Calculations on Ga2PSb [Pmc21] with TM (remark: doubtful: the cell isn't fully relaxed) yield a V/N of 23.7 Å^3/atom.

Calculations on ZnAsS3 [C2/m] with sX-LDA yield a theoretical minimum direct band gap of 2.438 eV.

Calculations on Mo3AlNi2 [P3m1] with LDA yield a N(E) within ~0.2 eV of E_F of 0.970 states/eV per atom.

With PBEsol, we obtain for Cu2MnSnS4 [I-4] (remark: not the ground state) a magnetic moment of 0.62 μB per atom. When Cu2MnSnS4 (I-42m) is measured, the saturation moment per atom is 0.5875 μB (in a saturating field, 1.4 K, vibrating-sample magnetometry).

With PET-OMat-S (machine-learned potential), we obtain for Sr3CaPt6Cu2 [R3m] a V/N of 19.6 Å^3/atom.

Calculations on delafossite AgInO2 [R-3m] (-2.4% uniaxial strain along [1-100]) with GW (G0W0@r²SCAN) yield a theoretical minimum direct band gap of 2.474 eV. Experiment gives unstrained AgInO2 (3-layer polytype, R-3m) a smallest direct gap of 3.0 eV (powder, diffuse reflectance).

Calculations on Ca2ThTe2S2 [Cmmm] with r²SCAN+D3(BJ)-ATM yield an electron band mass of 0.35 m₀.

Calculations on HfV2S4Se2 [P-3m1] (on the lattice of TiV2S4Se2) with rVV10 yield a magnetic moment of 0.20 μB per atom.

Calculations on Ba4AsSe2Br [P2/m] with HSE06 yield a theoretical E_gap of 1.13 eV.

With optB88-vdW, we obtain for AgGaP2S6 [C2] a m_h* (harmonic average over directions) of 0.841 m₀, an arithmetic mean of the Voigt and Reuss shear moduli of 16.78 GPa, a Young's modulus (Voigt–Reuss–Hill average) of 43.19 GPa and a Poisson's ratio (Voigt–Reuss–Hill average) of 0.287.

Calculations on TaWInC [P-6m2] with MS0 yield an enthalpy of formation of -0.03 eV/atom.

With PBEsol, we obtain for Cu2ZnZrSe4 [I-42m] a theoretical E_gap of 0.78 eV.